First-principles data

According to PW91, hexagonal Mn6InSb (P-6m2, No. 187) (nonmagnetic calculation) (remark: doubtful: it includes the strain energy of another functional's geometry) has a total energy relative to the ferromagnetically initialized calculation of 264.5 meV per Mn atom.
According to LDA, Mg5S3Se2 (R3m) has a directional harmonic mean hole mass ⟨1/m_h*⟩⁻¹ of 0.667 mₑ.
At the CHGNet 0.3.0 (machine-learned potential) level, PX-phase PbTiO3 (under biaxial strain of +2% in the (001) plane) shows a V/N of 15.9 Å3/atom. When unstrained PbTiO3 (I4/m) is measured, the volume is 14.65 Å³/atom (293 K, diffraction).
According to PBEsol, monoclinic Al2AsN (Cm, No. 8) has an average distance from the Al site to its first coordination shell of 1.943 Å.
At the HSE06 level, tetragonal ordered Hf0.5Zr0.25Ti0.25S2 (P-42m, No. 111) shows a calculated band-gap energy of 1.53 eV.
At the PBE level, ZnSiN2 (R-3m) (+1.8% shear strain between [0001] and [11-20]) (remark: doubtful) shows a directional harmonic mean hole mass ⟨1/m_h*⟩⁻¹ of 0.669 mₑ.
According to MACE-MPA-0 (machine-learned potential), rhombohedral ordered W0.75Mo0.25 (R-3m, No. 166) has a formation enthalpy of 0.00 eV per atom.
At the PBE+D3(BJ) level, trigonal ordered In0.25Ga0.75Se0.5S0.5 (P3m1, No. 156) (under biaxial strain of -1.5% in the (0001) plane) shows a strain-induced change in total energy of 4.105 meV per atom and an average of the two in-plane principal stresses (tension taken as positive) of -1.754 GPa.
At the PET-OMat-S (machine-learned potential) level, hexagonal CuTiN2 (P63/mmc, No. 194) shows a minimum optical phonon frequency ω_min at the Γ point (imaginary modes negative) of -190.0 cm-1.
At the rigid-ion Morse (force field) level, orthorhombic TiSiO4 (Cmmm, No. 65) (under biaxial strain of +1.6% in the (010) plane) shows a strain-induced change in total energy of 9.397 meV per atom and an average of the two in-plane principal stresses (tension taken as positive) of 9.744 GPa.
According to SevenNet-l3i5 (machine-learned potential), cubic RbKRhF6 (F-43m, No. 216) has a Voigt–Reuss–Hill shear modulus of 6.81 GPa, an E_VRH of 17.52 GPa, an elastic stiffness coefficient c11 of 21.22 GPa, an elastic stiffness coefficient c12 of 9.77 GPa and an elastic stiffness coefficient c44 of 7.66 GPa.
At the PBEsol level, rhombohedral CaNi4O8 (R-3m, No. 166) (remark: doubtful) shows an average DOS within approximately ±0.4 eV of the Fermi level of 0.524 states/eV per atom and a spin polarization near the Fermi level of 41.73 %.
At the HSEsol level, ZrSSe (P3m1) shows a calculated band-gap energy of 1.05 eV. As measured, ZrSSe (P-3m1) has a band gap of 1.46 eV (single crystal, n-type, approximate).
According to LDA, TiNbVN3 (Imm2) (+3% biaxial strain in the (100) plane) has a V/N of 9.7 Å3/atom.
According to PBE+D3(BJ), cubic HfSiO4 (F-43m, No. 216) ([111] axis strained uniaxially by -3.6%) has a minimum optical phonon frequency ω_min at the Γ point (imaginary modes negative) of -65.37 cm-1 and a mean electronic dielectric constant ε_∞ of 2.249. In experiments on unstrained HfSiO4 (phase not stated), the electronic permittivity is 3.8.
According to LAK, cubic ordered Si0.5Ge0.5O2 (F-43m, No. 216) (remark: doubtful) has a directional harmonic mean hole mass ⟨1/m_h*⟩⁻¹ of 1.762 mₑ.